PBEsol gives Sr3CaHF7 (space group Amm2) a lattice constant a of 4.029 Å, a lattice constant b of 8.024 Å and a lattice constant c of 11.38 Å.
PBEsol gives Sn$_{3}$Si$_{2}$CGe$_{4}$ (space group Imm2, No. 44) a formation energy of 0.18 eV per atom.
SevenNet-l3i5 (machine-learned potential) predicts that SnHf$_{2}$SiO$_{8}$ (space group P$\bar{1}$, No. 2) has a shear modulus (Hill average) of 103.2 GPa, a Young's modulus (Hill average) of 265.5 GPa, a highest zone-centre vibration of the computed cell of 787.0 cm⁻¹, an energy of mixing from HfSiO4 and HfSnO4 in the P21/c structure of 25.89 meV/atom, a Poisson's ratio (Hill average) of 0.286 and a longitudinal speed of sound in a polycrystal of 6.697 km/s.
PBE+D3 gives the (100) face of GaIn$_{2}$P$_{3}$ (space group I$\bar{4}$m2, No. 119) (6.1 Å film) (remark: doubtful: it includes the strain energy of another functional's geometry) a surface energy of 0.85 J/m².
PBE predicts that Zn$_{3}$CdMg$_{2}$O$_{6}$ (space group C2, No. 5) has a density of 4.851 g/cm³, a mean distance to the nearest neighbour of 2.006 Å, a lattice constant a of 10.42 Å, a lattice constant b of 4.720 Å, a lattice constant c of 6.623 Å and a β of the conventional cell of 107.7 °.
PBEsol predicts that Ta3Nb3P4N2 (space group P1) has a density of 9.644 g/cm³, a mean distance to the nearest neighbour of 2.383 Å, a lattice constant a of 4.504 Å, a lattice constant b of 5.962 Å, a lattice constant c of 7.095 Å and a mean distance from P to its 6 nearest neighbours of 2.458 Å.
PBEsol predicts that Bi2KRbTl4 (space group No. 166) has a formation energy of -0.18 eV per atom.
PBEsol predicts that SnGeO4 (space group C2) has a density of 3.796 g/cm³, a mean distance to the nearest neighbour of 1.835 Å, a lattice constant a of 9.143 Å, a lattice constant b of 5.312 Å, a lattice constant c of 9.201 Å and a β of the conventional cell of 91.42 °.
PBE gives Ga at the Al position in AlVLi$_{2}$O$_{4}$ (space group P2/m, No. 10) (1 in 4) a substitution energy of 3.06 eV.
PBE predicts that Zn2SiO4 (space group I-42d) has a lattice constant a of 7.124 Å and a lattice constant c of 6.519 Å. Experimentally, it has a = 7.007, c = 6.464 Å (diffraction structure refinement).
SevenNet-l3i5 (machine-learned potential) predicts that P at the N position (site 2 of 2) in NbTa$_{5}$N$_{3}$ (space group Cm, No. 8) (1 in 9) has a substitution energy of 2.03 eV.
PBEsol gives a thin (010)-oriented layer of NiPtSi$_{2}$ (about 12 Å thick (on the ordered crystal's own axes)) a density of states within about 0.2 eV of the Fermi level of 0.488 states/eV per atom.
rev-vdW-DF2 predicts that a sheet of MoSn2S6 (space group R-3) (1 layer) has a formation energy of -0.46 eV per atom.
PBEsol gives a neutral Si vacancy defect in willemite-II silicon nitride (28-atom cell, Si-rich) a formation energy of 10.82 eV.
PW91 gives the (001) face of periclase (magnesium oxide) (4.3 Å film) an ionization energy of 5.32 eV. In experiments on MgO (Fm-3m), the ionisation energy is 6.7 eV (MIES).
r2SCAN predicts that Ta4Nb2CN2 (space group P1) has a density of states within about 0.4 eV of the Fermi level of 0.306 states/eV per atom and an energy of mixing from Ta4Nb2N3 and Ta4Nb2C3 in the Cm structure of -29.08 meV/atom.
PBE predicts that the (010) face of Sn$_{8}$CuAu (space group C222, No. 21) (12.2 Å film) has a surface energy of 0.32 J/m².
vdW-DF-C09 gives the (10$\bar{1}$0) face of CoRh (space group R$\bar{3}$m, No. 166) (6.1 Å film) a density of states within about 0.2 eV of the Fermi level of 1.757 states/eV per atom, a spin polarisation near the Fermi level of -25.65 % and a largest spin moment on one atom of 1.967 μB.
PBE predicts that a neutral Ta vacancy defect in a sheet of tantalum diselenide (36-atom cell) has a work function of 4.86 eV.
AM05 predicts that Cd at the Sn position in BiSnCu$_{2}$ (space group P$\bar{6}$m2, No. 187) (1 in 8) has a density of states within about 0.4 eV of the Fermi level of 0.399 states/eV per atom.
PBE+D3(BJ) gives a 2D sheet of Mo$_{2}$W$_{2}$STe$_{7}$ (space group Pm, No. 6) (2 layers) a mean distance to the nearest neighbour of 2.655 Å, a height between the outermost atoms of 23.89 Å and a mean spacing of the layers of 13.28 Å.
LDA gives the (001) face of monoclinic lanthanum tantalate (11.4 Å film) a mean distance to the nearest neighbour of 1.979 Å, a distance between the film's outermost nuclei of 10.64 Å and a shortest distance between two atoms of 1.841 Å.
MACE-MPA-0 (machine-learned potential) gives HgMg$_{2}$CdSTe$_{3}$ (space group Pmm2, No. 25) a bulk modulus of 37 GPa.
HSE06@PBE gives the (010) face of Zn$_{3}$MgO$_{4}$ (space group Amm2, No. 38) (11.7 Å film) (remark: doubtful: the k-points may have missed a band edge, or a crossing of bands) an ionization energy of 6.36 eV.
rev-vdW-DF2 gives In4S2SeTe (space group No. 6) (remark: doubtful: the gap is so narrow that the bands may be inverted) an electron effective mass of 0.08 electron masses.
rev-vdW-DF2 predicts that yttrium monochloride (space group R$\bar{3}$m, No. 166) has a density of states within about 0.2 eV of the Fermi level of 1.646 states/eV per atom and a mean Fermi velocity of 0.924 10⁵ m/s.
r2SCAN gives B at the C position (site 2 of 6) in ZrSiC$_{2}$ (space group P3m1, No. 156) (1 in 24) a net spin moment of the cell of 0.994 μB and a largest spin moment on one atom of 0.184 μB.
PBE gives Ga$_{2}$AlN$_{3}$ (space group P$\bar{3}$m1, No. 164) a calculated band gap of 1.44 eV. Measurements on Ga2AlN3 (alloy, P63mc) find a band gap of 4.09 eV (film, photoluminescence peak).
PBE gives Ga$_{3}$In$_{2}$AlN$_{6}$ (space group C2/m, No. 12) (remark: doubtful) an electron effective mass of 0.25 electron masses.
PBEsol predicts that Sn$_{2}$Hg$_{2}$PbS$_{5}$ (space group I4/mmm, No. 139) has a formation energy of -0.35 eV per atom.
PBE+D3 gives a 2D sheet of GaIn$_{3}$Te$_{2}$Se$_{2}$ (space group Cm, No. 8) (1 layer) (remark: doubtful) an electron affinity of 4.36 eV.
LDA predicts that a 2D sheet of WMo$_{3}$Te$_{8}$ has an ionization energy of 5.11 eV.